First-principles data

Q: What does PBE give for Al4NAs2Sb [R3m]?
A: The calculated band gap is 0.00 eV.

Q: What does LDA give for MnTiCa2O6 [P4/mmm, no. 123] (at p = 4 GPa) (remark: not the ground state)?
A: The calculated band gap is 0.00 eV.

Task: estimate the MACE-MPA-0 (machine-learned potential) result for RuBC [P-6m2, no. 187] (remark: doubtful: it relaxed to a cell whose proportions differ from the given one's by over 8%).
Answer: formation energy 0.41 eV per atom

In experiments on GaAlO3 (alloy, R-3c), the band gap is 6.45 eV (film, XPS energy-loss onset).
Q: What does HSEsol give for GaAlO3 [I4/mcm]?
A: The calculated smallest direct gap is 1.912 eV.

Task: estimate the optB88-vdW result for ordered Zr0.25Ti0.75Si [Pm, no. 6] (remark: doubtful: it includes the strain energy of another functional's geometry).
Answer: formation energy -0.71 eV per atom

Task: estimate the PBE result for HgCdMgSe3 [P3m1, no. 156].
Answer: hole mass (harmonic mean over directions) 0.113 m_e

Task: estimate the PET-MAD-S 1.6 (machine-learned potential) result for SnSi3C2Ge2 [P3m1, no. 156].
Answer: lowest optical phonon at the zone centre (negative if imaginary) 37.05 cm⁻¹

Q: What does GFN1-xTB (tight binding) give for Ni4CoSi10 [I4/mmm, no. 139] (-3% [100] uniaxial strain, lateral dimensions fixed)?
A: The energy relative to the unstrained cell is 7.113 meV/atom and the uniaxial stress, positive in tension is -5.274 GPa.

Task: estimate the MACE-MPA-0+D3(BJ) (machine-learned potential) result for NbTaMgO6 [P42nm, no. 102] (+0.75% (001) biaxial strain).
Answer: energy relative to the unstrained cell 1.261 meV/atom and mean in-plane stress, positive in tension 2.296 GPa

Q: What does PBE give for NbTaTiC3 [P-3m1, no. 164] (ordered P-3m1 structure with 33% unlike-atom pairs)?
A: The density of states within about 0.4 eV of the Fermi level is 0.312 states/eV per atom.

Q: What does B3LYP give for ordered Hf0.5Zr0.5O2 [P-4m2, no. 115] (-1.5% [001] uniaxial strain, lateral dimensions fixed)?
A: The calculated band gap is 6.12 eV.

In experiments on Ni2EuAs2 (I4/mmm), a = 4.101, c = 10.047 Å (tetragonal ThCr2Si2 type, single crystal, 2 K, single-crystal neutron diffraction).
Q: What does PBE give for Ni2EuAs2 [I4/mmm, no. 139]?
A: The density is 8.132 g/cm³, the mean distance to the nearest neighbour is 2.539 Å, the lattice constant a is 4.109 Å, the lattice constant c is 10.14 Å and the mean distance from the Ni site to its 4 nearest neighbours is 2.372 Å.

Q: What does PBEsol+D3(BJ) give for zinc-blende aluminum nitride (+1.5% [111] uniaxial strain, lateral dimensions fixed)?
A: The energy relative to the unstrained cell is 3.138 meV/atom and the uniaxial stress, positive in tension is 6.441 GPa.

Q: What does GFN1-xTB (tight binding) give for HfGeSi4N8 [I-4, no. 82]?
A: The volume is 11.3 Å³ per atom.

Q: What does PBEsol give for Mo [Fm-3m]?
A: The density of states within about 0.2 eV of the Fermi level is 1.234 states/eV per atom and the mean Fermi velocity is 5.562 10⁵ m/s.

Q: What does PBEsol give for Ir3Ge7 [Im-3m, no. 229] (+1% [001] uniaxial strain, lateral dimensions fixed)?
A: The density of states within about 0.4 eV of the Fermi level is 0.214 states/eV per atom, the energy relative to the unstrained cell is 1.263 meV/atom and the uniaxial stress, positive in tension is 2.784 GPa.

Q: What does r2SCAN give for WSn2SiO8 [R3m, no. 160] (at p = 2 GPa)?
A: The lattice constant a is 5.759 Å, the lattice constant c is 32.28 Å, the density is 3.102 g/cm³, the mean distance to the nearest neighbour is 1.746 Å, the shortest distance from Si to its first shell of neighbours is 1.585 Å and the longest distance from Si to its first shell of neighbours is 1.620 Å.

Task: estimate the PBE result for 2H delafossite CuYO2.
Answer: static dielectric constant 11.3

Q: What does EAM (force field) give for Ni2Fe5 [C2/m, no. 12]?
A: The lowest optical phonon at the zone centre (negative if imaginary) is 97.79 cm⁻¹.

When unstrained Fe (Im-3m) is measured, the band gap is 0 eV (a metal, no gap).
Task: estimate the LAK result for α-iron (-2.4% strain applied along the [001] axis).
Answer: calculated band gap 0.00 eV

Q: What does LDA give for GeSi3C3Sn [P3m1, no. 156]?
A: The density of states within about 0.2 eV of the Fermi level is 0.166 states/eV per atom.

Q: What does HSE06@PBE give for SrZrO3 [Imma]?
A: The calculated smallest direct gap is 5.570 eV.

Q: What does HSE06 give for Al3In2BN6 [P3m1, no. 156]?
A: The calculated band gap is 1.10 eV.

Q: What does PBEsol give for Ba4P2FCl [C2/m, no. 12] (-0.5% (010) biaxial strain)?
A: The lattice constant a is 14.28 Å, the lattice constant b is 4.557 Å, the lattice constant c is 7.847 Å, the density is 4.402 g/cm³, the mean distance to the nearest neighbour is 3.132 Å and the shortest distance from Ba to its first shell of neighbours is 3.114 Å.